DFT results

formula & space group & system & functional & remark & result & observed \\
\hline
TaRuO4 & Cmmm & on the lattice of TaNbO4 & DFT (PBEsol) & - & average distance from each atom to its closest neighbor 2.023 Å; average distance from the Ru site to its 6 nearest neighbors 2.059 Å & - \\
InGaP$_2$ & P3m1 & - & DFT (PBEsol) & - & Hill-averaged shear modulus G$_H$ 39.42 GPa; E$_{VRH}$ 100.2 GPa; second-order elastic constant C$_{11}$ 127.2 GPa; second-order elastic constant C$_{12}$ 48.62 GPa; second-order elastic constant C$_{13}$ 37.05 GPa & - \\
NiCu & Cmmm & at 12 GPa & DFT (PBE) & - & maximum first-shell Ni–neighbour separation r$_{max}$ 2.882 Å; (V − V$_0$)/V$_0$ -5.842 % & - \\
Fe$_2$Pt$_2$SnSb & R3m & - & PET-OMat-S (machine-learned potential) & without LO-TO splitting & highest phonon wavenumber at q = 0 (without LO–TO splitting) 176 cm-1 & - \\
SnSiO$_4$ & Cmmm & +1.6% biaxial strain in the (100) plane, other dimensions held & CHGNet 0.3.0+D3(BJ) (machine-learned potential) & - & strain energy E$_s$ 7.872 meV per atom; mean in-plane stress σ$_∥$ (positive = tensile) 7.441 GPa & - \\
In$_3$AlGa$_2$N$_6$ & P31m & +3% uniaxial strain along [0001] & mBJ & - & calculated smallest direct gap 1.376 eV & - \\
CdMnTe2 & Pmmm & - & LAK & doubtful: it includes the strain energy of another functional's geometry & formation energy -0.32 eV/atom & - \\
V$_2$S$_2$SeTe & P3m1 & - & rev-vdW-DF2 & - & crystal density 5.196 g/cm³; average distance from each atom to its closest neighbor 2.433 Å; cell parameter a 3.309 Å; lattice constant c 12.56 Å; average distance from the V site to its 6 nearest neighbors 2.478 Å & - \\
CsCl-type CsBr & Pm-3m & - & MS2 & - & calculated energy band gap 5.23 eV & band gap = 7.3 eV \\
Pb$_3$Se$_2$Te & C2/m & +1% biaxial strain in the (001) plane & HSE06@PBE & - & calculated smallest direct gap 0.547 eV & - \\
PbSnSSe & R3m & - & PBE+SOC & - & average volume per atom 27.3 Å³/atom & - \\
CdI2 & - & sheet & DFT (PBE) & - & conduction band minimum below the vacuum level 3.94 eV & - \\
Hf$_3$V$_3$Al$_6$C$_{10}$ & P-3m1 & -0.75% biaxial strain in the (0001) plane & DFT (PBEsol) & - & out-of-plane strain normal to (0001) 0.461 % & - \\
cubic double perovskite Sr$_2$ZnMoO$_6$ & - & -2% uniaxial strain along [001] & DFT-LDA & - & calculated smallest direct gap 2.142 eV & - \\
α-Al2O3 & R-3c & at 12 GPa & DFT (PBEsol) & - & calculated energy band gap 6.58 eV & Al2O3 (α, R-3c) at ambient pressure: band gap = 8.8 eV (direct) \\
CsAgO & I4/mmm & at 6 GPa & HSE06@PBE & - & calculated energy band gap 2.60 eV & - \\
ScInAlN$_3$ & Cm & -1.2% biaxial strain in the (001) plane & DFT (PBEsol) & - & conduction-band effective mass 0.45 m_0 & - \\
GaAlO3 & R-3c & - & DFT (PBEsol) & without LO-TO splitting & highest phonon wavenumber at q = 0 (without LO–TO splitting) 711 cm-1 & - \\
ScYAlN$_3$ & P3m1 & - & DFT (PBE) & doubtful: it includes the strain energy of another functional's geometry & formation energy -1.44 eV/atom & - \\
AlPtCu$_2$ & P2/m & - & SCAN & - & calculated energy band gap 0.00 eV & - \\
WSSe & R3m & - & PBE+D3(BJ) & - & cell parameter a 3.220 Å; lattice constant c 18.62 Å; crystal density 8.784 g/cm³; average distance from each atom to its closest neighbor 2.453 Å & - \\
Fe$_2$CoNiB$_4$ & Pm & - & PET-OMat-S (machine-learned potential) & without LO-TO splitting & highest phonon wavenumber at q = 0 (without LO–TO splitting) 751 cm-1 & - \\
WMoIrO$_9$ & P4mm & - & DFT (PBEsol) & - & formation energy -1.55 eV/atom & - \\
ordered Cs0.5Na0.5Cl & R-3m & - & DFT-LDA & - & average volume per atom 28.6 Å³/atom & - \\